DFT results

compound & space group & system & method & remark & result & experiment \\
\hline
monoclinic Ti$_{2}$Sn$_{2}$S$_{5}$Te$_{3}$ & Pm, no. 6 & Cl replacing S (site 4 of 5), 10% Cl & DFT (LDA) & - & electronic density of states near the Fermi level (within about 0.4 eV) 0.369 states/eV per atom & - \\
HfZrSn2S8 & Pm & sheet, 2 layers & optB88-vdW & - & VBM depth below vacuum 6.96 eV & - \\
monoclinic WRu$_{3}$O$_{8}$ & P2/m, no. 10 & neutral O vacancy (site 2 of 4), 24-atom cell & DFT (PBE) & - & electronic density of states near the Fermi level (within about 0.4 eV) 0.669 states/eV per atom & - \\
rhombohedral ZrSn$_{3}$S$_{8}$ & R$\bar{3}$m, no. 166 & As replacing S (next to 3 Sn), 1 in 16 & DFT (PBE) & - & theoretical widest gap in the density of states around E$_{F}$ 0.453 eV; theoretical HOMO-LUMO energy gap ΔE$_{HL}$ 0.000 eV & - \\
beta-Mn2V2O7 & C2/m & - & DFT (PBE) & - & highest spin moment of any atom 3.838 Bohr magnetons & Mn2V2O7 (alpha, triclinic, P-1): ordered moment 5.19 μB (single crystal, for Mn, 4 K, single-crystal neutron diffraction refinement) \\
hexagonal CoCu & P$\bar{6}$m2, no. 187 & (11$\bar{2}$0) facet, 8.6 Å film & optB86b-vdW & doubtful: it includes the strain energy of another functional's geometry & surface energy per unit area 2.33 J/m2 & - \\
trigonal Ti$_{2}$HfCN$_{2}$ & P3m1, no. 156 & neutral Ti vacancy (next to 3 C and 3 N), 24-atom cell & vdW-DF2 & - & electronic density of states near the Fermi level (within about 0.4 eV) 0.260 states/eV per atom & - \\
rhombohedral CrVO$_{3}$ & R3c, no. 161 & - & DFT (r2SCAN) & not the ground state & average volume per atom 10.0 Å³ per atom & - \\